DFT results

CuAsSe (Pbcn), substitutional silver impurity at the arsenic site (Ag(As)) by the study of a defect in HSE06 (with r²SCAN's lattice and size correction) → defect acceptor ionization energy E_A − E_V calculated with HSE06 0.16 eV, HSE06 ionization energy of the deepest defect level, measured from the nearer band edge 0.23 eV
calcium lanthanum oxide Ca3LaO4 (C2/m) by DFT-r2SCAN (remark: 64% if the elements aren't told apart) → fractional area of the dominant set of symmetry-equivalent faces on the Wulff polyhedron 42 %
potassium manganese fluoride K2Mn3F8 (C2/m), (100) face by r²SCAN+U → surface energy γ 0.29 J/m^2
Zr3VP8O28 (P1) by DFT-r2SCAN → atomic volume 14.3 Å^3/atom
iron aluminum germanide Fe3Al2Ge (P6_3/mmc) by DFT-r2SCAN → atomic volume 13.1 Å^3/atom
actinium sulfide (Pnma) by DFT-r2SCAN → crystal density 6.54 g/cm³, formation energy with respect to competing phases -76 meV per atom, atomisation energy per atom 5.72 eV/atom [lab value: Ac2S3 (cubic Ce2S3 type, I-43d): density 6.75 g/cm³ (X-ray density from lattice constants, X-ray diffraction)]
calcium gallium germanide CaGaGe (P6_3/mmc) by DFT-r2SCAN → atomic volume 22.1 Å^3/atom [lab value: volume 22.31 Å³/atom (diffraction)]
Ti2Be2Ga (Cmmm) by DFT-r2SCAN → atomic volume 12.8 Å^3/atom
Hf4ZrC5 (I4/m) by DFT-r2SCAN → atomic volume 12.6 Å^3/atom
calcium cobalt manganese oxide Ca3Co16MnO32 (P1) by r²SCAN+U → crystal density 4.62 g/cm³, formation energy with respect to competing phases 91 meV per atom
rhodium uranium oxide Rh2UO6 (P4_2/mnm) by DD-r²SCANH with spin-orbit coupling → E_g^dir − E_g (DD-r2SCANH) 0.07 eV
mercury cadmium selenide HgCdSe2 (P-4m2), (100) face by r²SCAN+rVV10 (remark: a learned potential puts a cut that couldn't be used 0.10 J/m² lower) → ionization potential (semilocal DFT) 5.67 eV, E_vac − E_CBM (semilocal DFT) 5.54 eV
LaAuO3 (Pbcm), (100) surface by DFT-r2SCAN → VBM depth below vacuum 5.03 eV
beryllium gallium sulfide BeGa2S4 (I-42m) by DFT-PBEsol → crystal density 3.48 g/cm³, formation energy with respect to competing phases -17 meV per atom
strontium niobium vanadium oxide Sr24NbV15O64 (R3m) by DFT-r2SCAN → atomic volume 14.2 Å^3/atom
AlZnPS (Pca2_1) by DFT-r2SCAN → crystal density 3.23 g/cm³, formation energy with respect to competing phases 8 meV per atom, atomisation energy per atom 3.71 eV/atom